Computed values

crystal, space group, functional, result, lab value
Mg4Au3Sn, R-3m, r2SCAN, CIELAB lightness L* 95; a* coordinate in CIELAB color space -1; yellowness (b*) 3; C* 4, -
trigonal KCoTeO6, "P312, No. 149", r2SCAN+U shifted to the HSE06 gap, long-wavelength index of refraction 2.23; optical permittivity ε_opt 4.97; refractive index n (λ = 589 nm) 2.64; static electronic birefringence 0.294; Δn(589 nm) 0.589; threshold energy for direct absorption of 1 per micrometer 2.18 eV, -
orthorhombic CoNi, "Pnma, No. 62", r2SCAN, reflectivity for light of wavelength 450 nm 68 %; reflectivity for light of wavelength 550 nm 69 %; reflectivity for light of wavelength 633 nm 70 %; reflectivity for light of wavelength 650 nm 71 %, -
cubic YAg5, "F-43m, No. 216", r2SCAN, unscreened Drude plasma energy 3.99 eV; lowest plasmon excitation energy 9.01 eV; plasmonic quality factor −ε1/ε2 at 633 nm 0.73; solar-weighted absorptance of an optically thick sample 33 %; luminous transmittance of a 10 nm thick film 35 %; interband ε2 averaged over 800–2500 nm 43, -
monoclinic CaRuF5, "C2/c, No. 15", r2SCAN, computed Eg^dir 0.81 eV, -
TlHg2PdF8, P-1, r2SCAN, electron effective mass for density of states calculations 5.3 m_0; effective density of states in the conduction band at room temperature 3e+20 cm⁻³; energy distance to the next-lowest conduction band with the same spin orientation 0.07 eV; hole mass 2.5 m_0; mdh* 3.0 m_0; effective density of states at the valence band edge at room temperature 1.3e+20 cm⁻³, -
monoclinic K2AcNpS4, "P2/m, No. 10", r2SCAN+rVV10 shifted to the HSE06 gap, refractive index at 589 nm normal to the ab plane 2.15; refractive index for 589 nm light polarised parallel to the b-axis 2.42; na(589 nm) 2.54, -
monoclinic GdBiO3, "Cm, No. 8", r2SCAN, elastic stiffness C11 90.7 GPa; elastic stiffness C12 29.7 GPa; elastic stiffness C13 42.3 GPa; elastic stiffness C22 112 GPa; elastic stiffness C23 49.2 GPa; elastic stiffness C33 123 GPa, -
orthorhombic Ca2CdSb2, "Cmc2_1, No. 36", r2SCAN+rVV10, average Bader volume of Ca 15.4 Å³; average Bader volume of Cd 24.2 Å³; average Bader volume of Sb 45.7 Å³, -
orthorhombic Ag4IBr3, "Pmn2_1, No. 31", r2SCAN+rVV10, computed bandgap 1.53 eV, "AgBr0.75I0.25 (alloy, Fm-3m): band gap 2.45 eV (4.2 K, analysis of the indirect optical absorption edge)"
orthorhombic Ba7In2SbN2, "Cmmm, No. 65", r2SCAN+rVV10, total spin magnetic moment with spin-orbit coupling 0.80 μB per formula unit, -
tetragonal ZrVP, "P4/nmm, No. 129", r2SCAN, average Bader volume of Zr 14.8 Å³; average Bader volume of V 11.2 Å³; average Bader volume of P 20.1 Å³, -